## C15 LaRu$_{2}$
vdW-DF2 results
net magnetic moment: 0.0 μB/atom

## Ca3Ga3TaSi2O14 (P321)
DFT (r2SCAN) results
volume: 12 Å³/atom
experimental value: volume 12.34 Å³/atom (293 K, diffraction)